First-principles data

Compound; Symmetry; System; Theory; Remark; Net magnetic moment [μB per atom]; measured
L10 NiPt; P4/mmm; +2.4% biaxial strain in the (100) plane, other dimensions held; PBEsol; -; 0.5; unstrained NiPt (disordered, Fm-3m): saturation moment per atom 0.25 μB (disordered, vibrating sample magnetometer)
FePb4; P4/mcc; on the lattice of FeSn4; HSE06; -; 0.5; -
MnCo2Pb; Fm-3m; -0.75% uniaxial strain along [001]; LDA; -; 1.3; -
Cr2WCo5; Cmmm; -; r²SCAN; doubtful; 0.4; -
HfMn2Ga5; I4/mmm; spins ferromagnetic; rVV10; -; 0.6; -
K6Fe2O5; Cm; -; PBEsol0; -; 0.0; -
PuAl3; R-3m; -; BEEF-vdW; not the ground state; 1.4; -
Mn4C; Pm-3m; on the lattice of Mn4N; LDA+SOC; -; 1.5; -
Fe9Al2Si; P-3m1; -; r²SCAN; -; 1.8; -
Mn2Rh5Cu; I4/mmm; at 12 GPa; r²SCAN; not the ground state; 0.0; -
Sc2MnNi3; Cmmm; -0.8% uniaxial strain along [001]; r²SCAN; -; 0.7; -
WIr2Co; I4/mmm; spins 90° spiral; PBEsol; -; 0.0; -
Hf2MnPt9; I4/mmm; -; PBEsol; not the ground state; 0.4; -
Zr2FeAl3; R-3m; spins up-up-down-down; PBEsol; -; 0.0; -
V2CrS4Se2; P3m1; +2.25% biaxial strain in the (0001) plane; rev-vdW-DF2; -; 0.2; -
cubic BaVO3; -; -; r²SCAN; -; 0.2; -
Gd2CoAl4Ge2; I4/mmm; -; N12; -; 1.5; -
L10 NiFe; P4/mmm; +3.38% shear strain between [001] and [100]; HSE06; -; 1.8; unstrained NiFe (alloy, Fm-3m): saturation moment per atom 1.64 μB (magnetic induction)
Ba2CoHgO4; P2/m; -; HSE06; -; 0.4; -
TiV2CrC4; R3m; on the lattice of ZrV2CrC4; PBEsol; -; 0.2; -
VMn3Te8; R-3m; -; SCAN+rVV10; -; 0.9; -
MnPtCu2; P4/mmm; -; PBEsol+SOC; -; 1.1; -
FeCu3Ni3; I4mm; -; PBEsol; -; 0.5; -
VF3; Pm-3m; spins up-down-up-down; LDA; -; 0.0; -
Pb2MnTe4; R-3m; -; v2-sregTM; -; 0.5; -
Mn2W7; P-3m1; -; SCAN; -; 0.5; -
Co4Ni; Immm; +0.8% biaxial strain in the (100) plane; r²SCAN; -; 1.6; -
SrCuTeO6; P-31m; -; PBEsol+D3(BJ); -; 0.1; -
TlFeCl6; R-3; spins parallel; HSE06; -; 0.6; -
CoCu5; P2/m; on the lattice of AlCu5; r²SCAN; -; 0.3; -
CoAuAgSn2; P3m1; spins ferromagnetic; PBEsol; -; 0.0; -
Fe7Al; Fm-3m; -; PBEsol; -; 1.8; -